{"compound": "Ag5Fe2F12", "space_group": "C2/m", "method": "r²SCAN+U shifted to the HSE06 gap", "optical constant n at 589 nm": 1.80}
{"compound": "SrZn2(AsO4)2", "space_group": "P21/c", "system": "Zn-on-Sr antisite defect, at the chemical potential limit most favorable to the defect", "method": "r²SCAN with HSE06 band edges", "E_f(q = +1, E_F = E_VBM) [eV]": 0.12}
{"compound": "spurrite (Ca5Si2O8(CO3))", "system": "Al at the Si position, 4e position (0.44, 0.22, 0.37), grown under conditions most conducive to this defect", "method": "r²SCAN with HSE06 band edges", "remark": "further charges may be stable", "defect formation enthalpy with the Fermi energy at midgap [eV]": -0.49}
{"compound": "MgGeAs2(001) (I-42d)/InP(100) (F-43m) interface", "method": "HSE06 hybrid DFT", "remark": "not checked against measurements", "band offset VBM(MgGeAs2) − VBM(InP) [eV]": 0.20, "band offset CBM(MgGeAs2) − CBM(InP) [eV]": 0.34}
{"compound": "Ba4GeO", "space_group": "C2/c", "method": "r2SCAN meta-GGA", "shortest Ba–O bond length [Å]": 2.50, "shortest Ba–Ge bond length [Å]": 3.31}
{"compound": "scandium iridium indium germanide Sc3IrIn3Ge2", "space_group": "P-62m", "method": "r2SCAN meta-GGA", "main component V_zz of the EFG tensor at Ir [×10²¹ V/m²]": 4.30, "quadrupole asymmetry parameter for iridium": 0.00}
{"compound": "holmium nickel antimonide HoNiSb", "space_group": "F-43m", "system": "using the r²SCAN-relaxed structure", "method": "G₀W₀@PBE", "remark": "4f levels left out", "calculated electronic band gap [eV]": 0.4, "experiment": "band gap = 0.15 eV (thermal activation gap)"}
{"compound": "cadmium aluminum chloride CdAlCl4", "space_group": "P-1", "method": "r²SCAN+rVV10", "root-mean-square displacement of Cd along one axis at 298 K [Å]": 0.201, "root-mean-square displacement of Al along one axis at 298 K [Å]": 0.161, "root-mean-square displacement of Cl along one axis at 298 K [Å]": 0.182}
{"compound": "C11H20AuClN4O", "space_group": "P-1", "method": "r²SCAN+rVV10", "main component V_zz of the EFG tensor at Au [×10²¹ V/m²]": -100, "quadrupole asymmetry parameter for gold": 0.12, "modulus of the gold nuclear quadrupole coupling e²Qq/h [MHz]": 1324, "highest Au NQR frequency [MHz]": 664}
{"compound": "FeAl5 intermetallic", "space_group": "I4/mcm", "method": "r2SCAN meta-GGA", "remark": "With all its spins parallel, the crystal lies 8.3 meV per spin above this order in r2SCAN, which is far less than in the model. So its spins don't follow the model, and none of these values can be relied on", "antiferromagnetic ordering temperature [K]": 363, "T_MF [K]": 435, "Θ_CW [K]": 40, "bandwidth of spin-wave excitations [meV]": 333, "maximum spin-wave velocity [km s⁻¹]": 110, "velocity of the slowest spin waves [km s⁻¹]": 77}
{"compound": "Sc4MgIr5 intermetallic", "space_group": "P4/mmm", "method": "r2SCAN meta-GGA", "lowest plasmon frequency [eV]": 12.10}
{"compound": "shimazakiite-4O (calcium pyroborate)", "system": "free carriers (electrons)", "method": "r²SCAN+SOC", "maximum PF/τ at 300 K [×10¹⁰ W/(m K² s)]": 3.2, "maximum PF/τ at 600 K [×10¹⁰ W/(m K² s)]": 8.6, "maximum PF/τ at 900 K [×10¹⁰ W/(m K² s)]": 15}
{"compound": "CrSi on AlN(000-1)", "method": "r2SCAN meta-GGA", "energy per unit interface area [J/m^2]": 2.53}
{"compound": "low-temperature Ru2Ge3", "method": "HSE06 hybrid DFT", "electrical conductivity per relaxation time σ/τ of the undoped material at 600 K [×10¹⁸ per Ω m s]": 0.0019, "electrical conductivity per relaxation time σ/τ of the undoped material at 900 K [×10¹⁸ per Ω m s]": 0.055}
{"compound": "Na3Ni(CO3)(PO4)", "space_group": "P21/m", "system": "at 300 K", "method": "r²SCAN+U", "lattice contribution to the thermal conductivity along a within one grain of size 100 nm [W/m·K]": 1.9, "phonon thermal conductivity in the b direction inside one 100 nm grain [W/m·K]": 2.3, "lattice thermal conductivity κ_L of an individual 100 nm crystallite along the c axis [W/m·K]": 1.8}
{"compound": "hafnium tin oxide Hf3SnO8", "space_group": "P2", "system": "Hf vacancy defect, on the 1a site, fractional coordinates 0, 0, 0", "method": "r²SCAN with HSE06 band edges", "no. of unpaired e⁻ (charge +4)": 2}
{"compound": "P21/c Co2Al9(101) on P-3m1 Ge2Sb2Te5(0001)", "method": "r²SCAN+rVV10 with HSE06 band edges", "remark": "this method failed a lab check: a barrier's change between two metals on one substrate", "n-type Schottky barrier height [eV]": -0.01}
{"compound": "Sc2O2Se", "space_group": "P63/mmc", "method": "r²SCAN+SOC", "n_i at 600 K [per cm³]": 1.6e+14}
{"compound": "Mn2N (dimanganese nitride)", "space_group": "Cmcm", "method": "r2SCAN meta-GGA", "energy above hull (E_hull) [meV per atom]": 61}
{"compound": "Ba8Pd2PtIn", "space_group": "P2/m", "method": "r2SCAN meta-GGA", "main component V_zz of the EFG tensor at Pt [×10²¹ V/m²]": -10.5, "quadrupole asymmetry parameter for platinum": 0.20}
{"compound": "Nb3Fe8Ga intermetallic", "space_group": "R3m", "method": "r²SCAN+SOC", "magnetocrystalline anisotropy coefficient [MJ/m³]": 0.012, "magnetocrystalline anisotropy energy [meV per magnetic atom]": 0.0015}
{"compound": "Sc4Co3Pt intermetallic", "space_group": "R-3m", "method": "r2SCAN meta-GGA", "main component V_zz of the EFG tensor at Pt [×10²¹ V/m²]": -2.05, "quadrupole asymmetry parameter for platinum": 0.00}
{"compound": "amorphous Te57Ge23Sn14Si6", "method": "r²SCAN with HSE06's shift", "remark": "a learned potential made the glass; this method failed a lab check: Tauc gap, between like materials", "calculated optical band gap (Tauc) [eV]": 0.327}
{"compound": "SrNi2Pt3 intermetallic", "space_group": "P6/mmm", "method": "r2SCAN meta-GGA", "main component V_zz of the EFG tensor at Pt [×10²¹ V/m²]": -22.8, "quadrupole asymmetry parameter for platinum": 0.31}